DFT results

[DFT-PBEsol] Nb₃Sb (space group Pm3̄n, cubic): VRH Poisson's ratio = 0.294, longitudinal sound velocity v_l (polycrystalline) = 5.769 km/s, polycrystalline shear wave velocity = 3.115 km/s, θ_D from the mean sound velocity = 395.4 K [experimental value: Debye temperature 345 K (by calorimetry)]
[DFT (r2SCAN)] TaWSi₄ (space group P4/mmm, tetragonal): mean atomic volume = 13.9 Å3/atom
[DFT-PBE] HfNbB₂ (space group R3̄m, rhombohedral): mean atomic volume = 13.2 Å3/atom
[DFT (r2SCAN)] cristobalite-like BPO₄, +1.5% biaxial strain parallel to (001), zero out-of-plane strain: calculated band gap = 8.16 eV
[PET-MAD-S 1.6 (machine-learned potential)] Zn2SeTe (space group P-4m2), +3% uniaxial strain along [001]: mean atomic volume = 25.8 Å3/atom
[DFT (r2SCAN)] hcp Ru (space group P63/mmc), at 6 GPa: density of electronic states g(E) within roughly 0.2 eV on either side of the Fermi level = 0.733 states/eV per atom, average Fermi velocity = 7.311 10⁵ m/s
[DFT-PBEsol] Ti₂NbCN₂ (space group P3m1, trigonal): basal-plane resistivity scaling figure of merit (ρ_0λ) = 8.126 10⁻¹⁶ Ω m², c-axis resistivity scaling figure of merit (ρ_0λ) = 8.557 10⁻¹⁶ Ω m², VRH Poisson's ratio = 0.231, longitudinal sound velocity v_l (polycrystalline) = 9.386 km/s, polycrystalline shear wave velocity = 5.554 km/s, θ_D from the mean sound velocity = 852.9 K
[DFT-PBEsol] InBSb₂ (space group P4̄m2, tetragonal): formation enthalpy = 0.40 eV per atom
[DFT-PBEsol] NiCu₂Hg (space group P4/mmm, tetragonal): density of electronic states g(E) within roughly 0.2 eV on either side of the Fermi level = 0.313 states/eV per atom, average Fermi velocity = 5.751 10⁵ m/s, G_VRH = 58.27 GPa, E_Hill = 155.6 GPa, C11 = 205.3 GPa, C12 = 142.4 GPa
[DFT-PBEsol] ordered MoSb₀.₅P₀.₅ (space group P6̄m2, hexagonal), at the lattice parameters of Mo₂AsP: average distance from each atom to its closest neighbor = 2.431 Å, mean distance between the antimony site and the 6 closest atoms = 2.609 Å
[PET-OMAD-S (machine-learned potential)] Sr₄H₄BrCl₃ (space group I4mm, tetragonal): formation enthalpy = -1.60 eV per atom
[TPSS] B2 YIr (space group Pm3̄m, cubic): mean atomic volume = 19.9 Å3/atom [experimental value: volume 19.65 Å³/atom (diffraction)]
[DFT-PBEsol] rutile SnO₂ (space group P4₂/mnm, tetragonal): mean atomic volume = 12.2 Å3/atom [experimental value: volume 11.91 Å³/atom (diffraction)]
[DFT (r2SCAN)] NiAgCu₂ (space group P4/mmm, tetragonal): formation enthalpy = 0.17 eV per atom
[DFT (r2SCAN)] Nb2SnC MAX phase (space group P63/mmc): mean atomic volume = 15.9 Å3/atom
[DFT-PBEsol] YCu (space group Pm-3m): density of electronic states g(E) within roughly 0.2 eV on either side of the Fermi level = 0.581 states/eV per atom, average Fermi velocity = 5.862 10⁵ m/s, G_VRH = 38.01 GPa, E_Hill = 98.19 GPa, C11 = 125.0 GPa, C12 = 55.34 GPa [experimental value: C11 113.4 GPa (300 K, experiment quoted from Morris et al. 2004), C12 47.7 GPa]
[MEAM (force field)] Pt₂Al₃ (space group P3̄m1, trigonal), uniaxial strain ε = +0.5% along [0001]: elastic strain energy = 0.310 meV/atom, longitudinal stress in uniaxial tension (+) or compression (−) = 1.200 GPa
[DFT-PBE] fcc Pd, (001) in-plane biaxial strain of +1.5%: calculated band gap = 0.00 eV [experimental value: unstrained Pd (Fm-3m): band gap 0 eV (a metal, no gap)]
[PET-OMAD-S (machine-learned potential)] Li₄H₃I (space group Pm3̄m, cubic): G_VRH = 15.88 GPa, E_Hill = 40.68 GPa, highest Gamma-point phonon wavenumber of the calculated cell = 583.8 1/cm, VRH Poisson's ratio = 0.281, longitudinal sound velocity v_l (polycrystalline) = 4.999 km/s, polycrystalline shear wave velocity = 2.759 km/s
[DFT-PBEsol] RuRh (space group P3̄m1, trigonal): incompressibility = 319 GPa
[SCAN] NaInO₂ (space group R3̄m, rhombohedral): average electron effective mass = 0.29 m0
[PET-OMat-S (machine-learned potential)] LaAl₂Ga₂ (space group P3̄m1, trigonal): mean atomic volume = 23.3 Å3/atom
[DFT-PBEsol] ZrTa₂C₃ (space group P3̄m1, trigonal): density of electronic states g(E) within roughly 0.2 eV on either side of the Fermi level = 0.291 states/eV per atom, directionally averaged bare plasma frequency = 6.300 eV, Drude plasma frequency for light polarized in the basal plane = 6.266 eV, Drude plasma energy ħω_p along the c axis = 6.368 eV, ⟨ρλ⟩ (orientational average) = 9.963 10⁻¹⁶ Ω m², basal-plane resistivity scaling figure of merit (ρ_0λ) = 10.06 10⁻¹⁶ Ω m²
[revPBE] TaAl₂B₆ (space group R3̄m, rhombohedral) (remark: doubtful: it includes the strain energy of another functional's geometry): E_mix (ref. AlB₂ and TaB₂, both P6/mmm) = 22.55 meV/atom